First-principles data

r2SCAN meta-GGA predicts that ordered InAs0.5Sb0.5 (P3m1, No. 156) (remark: without LO-TO splitting) has a highest zone-center phonon of 204 cm⁻¹. PBE+rVV10L gives WO3 (Pm-3m) (+1.6% biaxial strain in the (110) plane, other dimensions held) (remark: without LO-TO splitting) a highest zone-center phonon of 543 cm⁻¹. DFT (PBEsol) predicts that ordered Zr0.5Ti0.5O2 (P-4m2, No. 115) (P = 2.5 GPa) (remark: without LO-TO splitting) has a highest zone-center phonon of 684 cm⁻¹. Experimentally, Zr0.5Ti0.5O2 (alloy, Pbcn) at ambient pressure has a highest zone-centre phonon of 799 cm⁻¹ (Raman spectroscopy). DFT (PBE) gives HfZrB2 (P4/mmm) (remark: without LO-TO splitting) a highest zone-center phonon of 538 cm⁻¹. PBE+D3(BJ) predicts that In2GaAlO6 (P-6m2, No. 187) (remark: without LO-TO splitting) has a highest zone-center phonon of 727 cm⁻¹. RPBE predicts that AlBN2 (P3m1, No. 156) (remark: without LO-TO splitting) has a highest zone-center phonon of 1008 cm⁻¹. PET-OMat-S (machine-learned potential) gives In3GaBr3 (Pm-3m) (remark: without LO-TO splitting) a highest zone-center phonon of 111 cm⁻¹. DFT (PBEsol) predicts that ordered Ga0.5Al0.5P (R3m, No. 160) (remark: without LO-TO splitting) has a highest zone-center phonon of 448 cm⁻¹. MACE-MPA-0 (machine-learned potential) gives Y3TiO6 (P-62m) (remark: without LO-TO splitting) a highest zone-center phonon of 613 cm⁻¹. DFT (PBEsol) predicts that Ga5Al3P4As4 (P1) (on the lattice of In5Al3P4As4) (remark: without LO-TO splitting) has a highest zone-center phonon of 354 cm⁻¹. DFT-LDA predicts that rock-salt TiN (Fm-3m) (+1.5% uniaxial strain along [111]) (remark: without LO-TO splitting) has a highest zone-center phonon of 546 cm⁻¹. DFT-LDA gives half-Heusler HfCoBi (F-43m) (remark: without LO-TO splitting) a highest zone-center phonon of 227 cm⁻¹. GFN1-xTB (tight binding) gives Pt7Rh (P4/mmm, No. 123) (remark: without LO-TO splitting) a highest zone-center phonon of 157 cm⁻¹. SevenNet-l3i5 (machine-learned potential) gives AlNb2Mo3Co7 (R3m, No. 160) (remark: without LO-TO splitting) a highest zone-center phonon of 374 cm⁻¹. DFT (PBEsol) predicts that a sheet of ScSb3SeTe5 (remark: without LO-TO splitting) has a highest zone-center phonon of 231 cm⁻¹. DFT (PBE) gives AlN (remark: without LO-TO splitting) a highest zone-center phonon of 706 cm⁻¹. Measurements on AlN (F-43m) find a highest zone-centre phonon of 646 cm⁻¹ (film, infrared spectroscopic ellipsometry). SevenNet-0 (machine-learned potential) gives AgBiTa4O12 (P-1, No. 2) (remark: without LO-TO splitting) a highest zone-center phonon of 939 cm⁻¹. r2SCAN meta-GGA predicts that WSiGe (P3_212, No. 153) (uniaxial strain ε = -0.75% along [0001]) (remark: without LO-TO splitting) has a highest zone-center phonon of 370 cm⁻¹. DFT (PBEsol) gives Na4PtPd (R-3m, No. 166) (remark: without LO-TO splitting) a highest zone-center phonon of 179 cm⁻¹. DFT (PBE) gives hexagonal LuSi2 ((0001) plane strained biaxially by +1.5%, remaining dimensions unchanged) (remark: without LO-TO splitting) a highest zone-center phonon of 367 cm⁻¹. DFT (PBEsol) predicts that NaTaN2 (R-3m) (+4.5% biaxial strain in the (0001) plane, other dimensions held) (remark: without LO-TO splitting) has a highest zone-center phonon of 609 cm⁻¹. DFT-LDA predicts that 1T-TaSe2 (-0.75% (0001) biaxial strain) (remark: without LO-TO splitting) has a highest zone-center phonon of 274 cm⁻¹. PET-OMat-S (machine-learned potential) gives MnRu3 (P4/mmm, No. 123) (remark: without LO-TO splitting) a highest zone-center phonon of 238 cm⁻¹. SevenNet-l3i5 (machine-learned potential) predicts that Pb2SnTiO6 (R3m, No. 160) (remark: without LO-TO splitting) has a highest zone-center phonon of 736 cm⁻¹.